Calculated properties

ordered Hf0.4Zr0.6O2 [I4/mmm, #139] / DFT (PBEsol) (remark: without LO-TO splitting) / highest-frequency Γ mode without LO–TO splitting 686 cm-1
TiVO4 (titanium vanadium oxide) [Pmc2_1, #26] / r2SCAN meta-GGA (remark: doubtful: it includes the strain energy of another functional's geometry) / formation energy per atom -2.92 eV atom⁻¹
vacancy-ordered double perovskite Rb2SnBr6 / DFT-LDA / cell volume per atom 30.6 A^3/atom
AgTlTe (silver thallium telluride) [Pnma, #62], +1.6% biaxial strain in the (001) plane / DFT (PBE) / longest Ag–neighbour distance in the first coordination sphere 3.564 angstrom / (001) out-of-plane strain -2.245 %
SrPbPBr, 2D slab, on the lattice of SrPbPI / PBE+D3 / calculated band-gap energy 1.16 eV
Al3NSb2 [I-4m2, #119], on the lattice of Al3NAs2 / DFT (PBE) / D(E) averaged from about 0.2 eV below to about 0.2 eV above EF 0.201 states/eV per atom
CaF2-type NiSi2, +2% biaxial strain in the (110) plane / MACE-MPA-0 (machine-learned potential) / cell volume per atom 13.7 A^3/atom; vs experimental value: unstrained NiSi2 (Fm-3m): volume = 13.17 Å³/atom (diffraction)
LiAgClBr [P4/mmm, #123], +2.4% biaxial strain in the (100) plane, other dimensions held / DFT (PBEsol) / E(ε) − E(0) 6.395 meV/atom / mean in-plane stress (negative in compression) 2.081 GPa
Ti2Nb2Co5Ni [P4/mmm], +1.5% uniaxial strain along [110] / DFT (PBE) / lattice constant a 3.068 angstrom / c-axis lattice parameter 14.14 angstrom / crystal density 7.922 g/cc / average nearest-neighbor distance 2.549 angstrom / minimum first-shell distance around Nb 2.529 angstrom / longest Nb–neighbour distance in the first coordination sphere 2.701 angstrom
BaMnSb2 (barium manganese antimonide) [I4/mmm, #139], +5.4% shear strain between [110] and [001] / SevenNet-l3i5 (machine-learned potential) (remark: not the ground state) / E(ε) − E(0) 4.654 meV/atom / shear stress τ 0.892 GPa
cubic CsMnF3 [Pm-3m] / DFT (PBEsol) (remark: not the ground state) / lattice constant a 4.314 angstrom; vs experimental value: a = 4.328 Å (cubic perovskite (CsMnF3 II), high-pressure phase quenched to ambient conditions)
Mg2SbS2 [P6_3/mmc, #194] / DFT-LDA / calculated band-gap energy 0.00 eV
MgHfO3 [R32] / MACE-MPA-0+D3(BJ) (machine-learned potential) (remark: without LO-TO splitting) / highest-frequency Γ mode without LO–TO splitting 679 cm-1
intermetallic WMo2 [P-3m1, #164] / r2SCAN meta-GGA (remark: without LO-TO splitting) / highest-frequency Γ mode without LO–TO splitting 242 cm-1
ordered Ba0.5Sr0.5HfO3 [P4/mmm, #123], P4/mmm order with 67% unlike pairs / r2SCAN meta-GGA / calculated band-gap energy 4.15 eV
BaCuOF [P4/nmm] / revPBE / cell volume per atom 16.3 A^3/atom
RuFe6 [C2/m] / PET-OMat-S (machine-learned potential) / Voigt–Reuss–Hill shear modulus 80.64 GPa / Young's modulus (Voigt–Reuss–Hill average) 203.3 GPa
ordered MnCd0.5Zn0.5 [P4/mmm, #123] / DFT (PBE) / crystal density 7.752 g/cc / average nearest-neighbor distance 2.697 angstrom / lattice constant a 2.866 angstrom / c-axis lattice parameter 7.500 angstrom
AlCl3, sheet / HSE06@PBE / IP 8.91 eV
rock salt ZrN / CHGNet 0.3.0 (machine-learned potential) / cell volume per atom 12.3 A^3/atom; vs experimental value: volume = 11.99 Å³/atom (diffraction)
Pt5NiGe3Si [Amm2, #38] / MACE-MPA-0 (machine-learned potential) / bulk modulus 169 GPa
4H-SiC [P6_3mc, #186], started as P63mc / PBEsol+D3(BJ) / formation energy per atom -0.29 eV atom⁻¹; vs experimental value: formation enthalpy = -66.6 kJ/mol (4H)
ScB7N8 [Cm, #8], +3% uniaxial strain along [010], other dimensions held / PBE+D3(BJ) / average nearest-neighbor distance 1.488 angstrom / minimum first-shell distance around B 1.393 angstrom / longest B–neighbour distance in the first coordination sphere 1.670 angstrom
CdMgCl4, sheet, +1.6% biaxial strain in its plane / RPBE / E(ε) − E(0) 2.661 meV/atom / average in-plane stress σ2D (+ tensile, − compressive) 0.590 N/m